| crystal | space group | system | functional | average volume per atom [A^3/atom] | measured |
|---|---|---|---|---|---|
| kesterite SnZnCu2S4 | - | under uniaxial strain of +4.5% in the [100] direction | PBE | 20.7 | unstrained SnZnCu2S4 (I-4): volume = 20.02 Å³/atom (293 K, diffraction) |
| rhombohedral Al3In2P3As2 | R3m, rhombohedral | - | GFN1-xTB (tight binding) | 23.3 | - |